compound & symmetry & system & experiment & functional & theoretical Eg^SOC [eV] \\
\hline
LaInI4 & C2/m, no. 12 & - & - & derived from HSE06 and from r2SCAN's bands fitted to HSE06's (with spin-orbit coupling) & 1.99 \\
sulvanite copper tantalum sulfide & - & temperature: 300, bands: hse06, carriers: electrons, doping: 19 & band gap = 2.75 eV (sulvanite) & derived from HSE06 and from r2SCAN's bands fitted to HSE06's (with spin-orbit coupling) & 2.93 \\
KLiS & P4/nmm & - & - & derived from HSE06 and from r2SCAN's bands fitted to HSE06's (with spin-orbit coupling) & 4.12 \\
YBi2O4Cl & P4/mmm, no. 123 & gap: HSE06, wavelength: 589, thickness: 500 & band gap = 2.5 eV (powder, diffuse reflectance) & HSE06, changed by as much as spin-orbit coupling changes PBE's & 2.24 \\
TlRa2NbO6 & Fm-3m, no. 225 & temperature: 300, carriers: electrons, doping: 19 & - & r2SCAN's bands with HSE06's correction to the gap (with spin-orbit coupling) & 3.48 \\
LaHI2 & P6_3/mmc, no. 194 & temperature: 300, carriers: holes, doping: 19 & - & derived from HSE06 and from r2SCAN's bands with HSE06's correction to the gap (with spin-orbit coupling) & 3.89 \\
BPN2 & Pmn2_1, no. 31 & temperature: 300, bands: hse06, carriers: holes, doping: 19 & - & derived from HSE06 and from r2SCAN's bands fitted to HSE06's (with spin-orbit coupling) & 2.47 \\
α-magnesium orthogermanate & - & temperature: 300, bands: hse06, carriers: electrons, doping: 19 & Mg2GeO4 (spinel, Fd-3m): optical gap = 5.1 eV (film, spectroscopic ellipsometry) & derived from HSE06 and from r2SCAN's bands fitted to HSE06's (with spin-orbit coupling) & 5.50 \\